| Formula | Space group | System | Functional | Remark | Result | expt. |
|---|---|---|---|---|---|---|
| Sr2SeTe | R-3m | - | DFT (r2SCAN) | - | volume 34.2 Å³/atom | - |
| AgLaZnIn2 | I-4m2 | - | DFT (PBEsol) | without LO-TO splitting | top optical phonon 182 cm-1 | - |
| zinc-blende AlAs | F-43m | +1.5% biaxial strain in the (110) plane | GFN1-xTB (tight binding) | - | volume 22.1 Å³/atom | unstrained AlAs (F-43m): volume = 22.67 Å³/atom (diffraction) |
| Mg4HgSe2Te3 | Imm2 | on the lattice of Mg4MnSe2Te3 | MACE-MPA-0 (machine-learned potential) | - | lowest optical phonon at the zone centre (negative if imaginary) 22.59 cm⁻¹ | - |
| CdZnSnSe4 | I-4 | - | DFT (PBEsol) | - | hole mass (harmonic mean over directions) 0.212 m_e; shear modulus (Hill average) 18.33 GPa; Young's modulus (Hill average) 46.56 GPa; elastic constant C11 47.59 GPa; elastic constant C12 26.31 GPa | - |
| MgTiAu2 | P63/mmc | - | DFT (r2SCAN) | - | density of states within about 0.2 eV of the Fermi level 0.534 states/eV per atom | - |
| ReRh2 | Cmcm | - | mBEEF | - | density of states within about 0.2 eV of the Fermi level 0.582 states/eV per atom | - |
| Zr3MoIr2 | Cmmm | on the lattice of Ti3MoIr2 | DFT (LDA) | - | calculated band gap 0.00 eV | - |
| CoI3 | R-3 | at 6 GPa | vdW-DF-cx | - | lowest optical phonon at the zone centre (negative if imaginary) 76.97 cm⁻¹ | - |
| Ta3TiVN5 | P3m1 | - | r2SCAN+SOC | - | density of states within about 0.2 eV of the Fermi level 0.285 states/eV per atom | - |
| BeZnSe2 | R3m | +3% uniaxial strain along [0001] | PBEsol on HSE06 bands + SOC | doubtful | electron mobility at 300 K (mean over directions) 511.1 cm²/(V s); electron mobility at 300 K (along the stress) 580.1 cm²/(V s); electron mobility at 300 K (across the stress, on average) 476.7 cm²/(V s); hole mobility at 300 K (mean over directions) 119.0 cm²/(V s); hole mobility at 300 K (along the stress) 43.27 cm²/(V s); hole mobility at 300 K (across the stress, on average) 156.9 cm²/(V s) | - |
| In4Ge2TeS | I-4 | - | MACE-MPA-0 (machine-learned potential) | - | transverse speed of sound in a polycrystal 1.697 km/s; elastic Debye temperature 181.0 K | - |